RuSn<sub>2</sub> (I4/mcm, no. 140) by DFT (r2SCAN) → volume 20 Å³ per atom [measured: volume 19.37 Å³/atom (diffraction)]
Pr<sub>2</sub>Co<sub>2</sub>SiC (Immm, no. 71) by DFT (PBE) → volume 18 Å³ per atom [measured: volume 18.31 Å³/atom (296 K, diffraction)]
Rb<sub>3</sub>AuSe<sub>2</sub> (R-3c, no. 167) by DFT (PBE) → volume 41 Å³ per atom
cobalt diarsenide (Fdd2, no. 43) by DFT (r2SCAN) → volume 15 Å³ per atom [measured: CoAs2 (P21/c): volume 15.42 Å³/atom (diffraction)]
Rb<sub>2</sub>Ni<sub>4</sub>O<sub>8</sub>(NO<sub>3</sub>) (P3m1, no. 156) by r²SCAN+rVV10 → volume 15 Å³ per atom
BaO (P63/mmc) by DFT (PBE) → volume 22 Å³ per atom
RhBC4N4 (I-4m2) by DFT (r2SCAN) → volume 18 Å³ per atom
rubidium hexafluorozirconate (P-3m1, no. 164) by DFT (PBE) → volume 19 Å³ per atom [measured: volume 17.60 Å³/atom (diffraction)]